Computed values

With r2SCAN meta-GGA, we obtain for Hf2GaN (space group R-3m) a formation energy from the elements of -1.22 eV per atom.

Calculations on tetragonal Na<sub>2</sub>SnBrI<sub>3</sub> (space group I4mm) (at 3 GPa) with HSE06 hybrid DFT yield a calculated band gap E<sub>g</sub> of 0.71 eV.

Calculations on InZnI3 (space group C2/m) with r2SCAN+rVV10 yield a median ħω of optical transitions of 5.433 eV.

With revTPSS, we obtain for hexagonal SiP<sub>2</sub>O<sub>7</sub> (space group P6<sub>3</sub>/m) (+2% biaxial strain in the (0001) plane, other dimensions held) an E(ε) − E(0) of 3.402 meV per atom and an average in-plane normal stress (+ tensile, − compressive) of 2.944 GPa.

Calculations on pyrite-type GeN2 (space group Pa-3) (+1% biaxial strain in the (001) plane) with DFT (PBEsol) yield a CBM effective mass of 0.50 m_e.

With PET-MAD-S 1.6 (machine-learned potential), we obtain for BaSiBr6 (space group Fm-3m) a formation energy from the elements of -1.31 eV per atom.

Calculations on tetragonal MnCo<sub>5</sub>Ga<sub>2</sub> (space group I4/mmm) (-1% biaxial strain in the (110) plane) with PBEsol+DMFT yield a maximum PM-phase persistent d-shell moment of 3.239 μ_B and a largest instantaneous d-electron local moment of 3.471 μ_B.

Calculations on monoclinic Ta<sub>2</sub>O<sub>5</sub> (space group C2/m) (-2.25% biaxial strain in the (010) plane) with DFT (PBEsol) yield a volume per atom of 17.5 A^3/atom. Measurements on unstrained Ta2O5 (Pmmm) find a volume of 12.73 Å³/atom (diffraction).